Calculated properties

crystal; symmetry; theory; remark; highest zone-center phonon frequency [cm⁻¹]; measured
HfTiGe2; Amm2; MACE-MPA-0 (machine-learned potential); "doubtful; without LO-TO splitting"; 261; -
LuScNi2Sb2; R3m; SevenNet-l3i5+D3(BJ) (machine-learned potential); without LO-TO splitting; 231; -
cubic MoCoSi; F4̄3m; PET-OMat-S (machine-learned potential); without LO-TO splitting; 317; -
monoclinic ordered Ta₀.₄Nb₀.₆N; C2; DFT (PBE); without LO-TO splitting; 558; -
CdGeN2; P3m1; MACE-MPA-0 (machine-learned potential); without LO-TO splitting; 738; -
orthorhombic MnFeB₂; Pmn2₁; DFT (PBEsol); without LO-TO splitting; 780; -
rhombohedral BiSbSe₂Te; R3m; PBE+D3(BJ); without LO-TO splitting; 180; highest zone-centre phonon 186.6 cm⁻¹ (5 K, polarised Raman scattering)
trigonal ordered W₀.₅Mo₀.₅N; P3̄m1; PET-OMAD-S (machine-learned potential); without LO-TO splitting; 629; -
tetragonal Mg₂CdZnO₄; P4mm; MACE-MPA-0 (machine-learned potential); without LO-TO splitting; 531; -
rhombohedral ScSbSe₂Te; R3m; PET-OMat-S+D3(BJ) (machine-learned potential); without LO-TO splitting; 256; -
orthorhombic ZrNb₂; Fmmm; PET-OMAD-S (machine-learned potential); without LO-TO splitting; 184; -
trigonal CoCuAl₃; P3m1; DFT (PBEsol); without LO-TO splitting; 383; -
PdNi; P-6m2; MEAM (force field); without LO-TO splitting; 230; -
trigonal Co₃ZnSi₅; P3m1; SevenNet-0 (machine-learned potential); without LO-TO splitting; 348; -
orthorhombic ordered Ta₀.₂₅Nb₀.₇₅Ru; Cmmm; DFT (PBEsol); without LO-TO splitting; 256; -
orthorhombic YSc₂N₃; Immm; PET-OMat-S (machine-learned potential); without LO-TO splitting; 531; -